With HSE06, we obtain for magnesium cadmium oxide (MgCd₄O₅) (C2/m) a ΔH_f of -1.3 eV/atom. Calculations on the (101) surface of GeHg₂Se₄ (I4̄) with r2SCAN+rVV10 (remark: may be polar) yield a γ_surf of 0.5 J/m². With r2SCAN+rVV10, we obtain for zinc antimonide (ZnSb₂) (I4₁22) a magnetization M of 0.0 μB/atom. With HSE06, we obtain for the Ba-Pt-Bi compound Ba₄PtBi₂ (I4̄2d) a calculated VBM–CBM gap of 0.7 eV. Calculations on V2Mo2O11 (C2/m) with r2SCAN+U, of the electrons alone, at long wavelengths yield a double refraction of 0.639 and a refractive index of 2.386. Calculations on Ba₃BiC₄Cs₄F₃O₁₂Se (P6̄m2) with rev-vdW-DF2 yield a magnetization M of 0.0 μB/atom. Calculations on B₂O₇Si₂ (Pmn2₁) with r²SCAN yield a ΔH_f of -2.7 eV/atom. With r2SCAN+rVV10, we obtain for barium selenide (BaSe₂) (I4/mcm) a compression modulus of 42 GPa. Calculations on calcium silver iodide (Ca₃Ag₄I₁₀) (P1̄) with r²SCAN yield a mass per unit volume of 4.59 g/cm³ and an atomization energy per atom of 2.89 eV/atom. Calculations on BN (P42/mnm) with a learned potential, quasi-harmonic to first order, on a structure that the potential relaxed and DFT didn't yield a direction-averaged linear CTE at 300 K (MLIP) of -0.8 ×10⁻⁶ K⁻¹, a linear thermal expansivity α averaged over 300–1000 K with a machine-learned force field of 0.8 ×10⁻⁶ K⁻¹, an average Grüneisen parameter at 300 K from a machine-learning potential of -0.30, a thermal pressure coefficient at 300 K from a machine-learning potential of -0.43 MPa/K, a linear thermal expansion coefficient along the a axis at 300 K from a machine-learning potential of -0.4 ×10⁻⁶ K⁻¹ and a linear thermal expansivity parallel to b at T = 300 K (machine-learned force field) of -0.4 ×10⁻⁶ K⁻¹. As measured, BN (hexagonal) has a linear thermal expansion coefficient of 1.2 10⁻⁶/K (in the basal plane, 298 K, pyrolytic (CVD), turbostratic). As measured, BN (phase not stated) has a linear thermal expansion coefficient of 2.7 10⁻⁶/K (ceramic, 273 to 1273 K, perpendicular to hot-pressing direction). With r2SCAN, with independent particles, we obtain for iron tantalum oxide (Fe₇TaO₁₂) (C2/m) an imaginary refractive index k of the film at 193 nm of 1.11 and a film refractive index at 193 nm of 1.75. With r²SCAN, we obtain for the (0001) surface of BrGeSi (P6₃/mmc) a γ_surf of 0.0 J/m². Calculations on scandium titanium boride (ScTiB₄) (Pmmm) with r²SCAN yield a mass per unit volume of 4.07 g/cm³, an E_hull (compound itself excluded from the hull) of 17 meV atom⁻¹, an atomization energy per atom of 6.56 eV/atom and an electronic density of states at the Fermi level N(E_F) of 0.22 per eV per atom. With r²SCAN, we obtain for Ho₂O₆S (C2/c) a volume per atom of 12 Å³ per atom. Calculations on Co₅Ge₅Li₃Ta₂Ti₃ (C2) with r2SCAN+rVV10 yield a magnetization M of 0.0 μB/atom. Calculations on gallium aluminum oxide (GaAlO₃) (R3c) with HSE06 yield a calculated VBM–CBM gap of 5.9 eV. In experiments on GaAlO3 (alloy, R-3c), the band gap is 6.45 eV (film, XPS energy-loss onset). With r²SCAN, we obtain for the Ti-W-Re compound TiW₅Re₄ (R3̄m) a hyperbolic window width ΔE of 0.00 eV, a C* (CIE L*C*h) of 3, a CIE 1976 lightness (L*) of 76, an a* value of 1, a color coordinate b* of -3 and a smallest eigenvalue of the plasma frequency tensor of 4.13 eV. Calculations on CHf₂N (Fd3̄m) with r²SCAN yield a mass per unit volume of 13.21 g/cm³, an E_hull (compound itself excluded from the hull) of 8 meV atom⁻¹, an atomization energy per atom of 7.90 eV/atom and an electronic density of states at the Fermi level N(E_F) of 0.22 per eV per atom. With HSE06+D3, we obtain for ZnSnSb2 (I-42d) a calculated minimum vertical gap between the valence and conduction bands of 0.78 eV, a mass per unit volume of 5.89 g/cm³ and an E_hull (compound itself excluded from the hull) of -3 meV atom⁻¹. As measured, it has a band gap of 0.4 eV (chalcopyrite, 298 K) and a density of 5.752 g/cm³ (chalcopyrite, X-ray). Calculations on the Li-Ir-In compound Li₃Ir₃In₂ (P4̄m2) with r2SCAN+rVV10 yield a magnetization M of 0.0 μB/atom. With r²SCAN, we obtain for FO₂V (Cc) a modulus of rigidity (G) of 29 GPa and an elastic modulus of 68 GPa. With r²SCAN, we obtain for cadmium zinc oxide (CdZnO₂) (Pmc2₁) a calculated VBM–CBM gap of 0.6 eV. Calculations on the (010) surface of lithium calcium boride (Li₂CaB₃) (Cmcm) with r2SCAN+rVV10 yield a WF of 2.8 eV. With r²SCAN, we obtain for the (201) surface of nickel aluminum silicide (NiAlSi) (P4/nmm) (ISPIN = 1) a γ_surf of 1.7 J/m².